DFT results

- PdHgCu3 in C2/c: MACE-MPA-0 (machine-learned potential) G_VRH 34.52 GPa, isotropic Young's modulus in the Voigt–Reuss–Hill (VRH) scheme 94.69 GPa, Voigt-Reuss-Hill Poisson ratio ν_VRH 0.371, longitudinal sound velocity vl (polycrystalline) 3.850 km s⁻¹, transverse sound velocity vt of the polycrystalline aggregate 1.742 km s⁻¹, Debye temperature from elastic constants 239.7 K
- CsIn3 in No. 119: DFT-PBEsol V/N 34.3 Å³ per atom [expt.: volume 34.77 Å³/atom (diffraction)]
- GeSc4STe6 in No. 164: r2SCAN+rVV10 V/N 27.9 Å³ per atom
- Co6Sn5Al in No. 65, using the Co6Ga5Al cell parameters: DFT-HSE06 theoretical E_gap 0.00 eV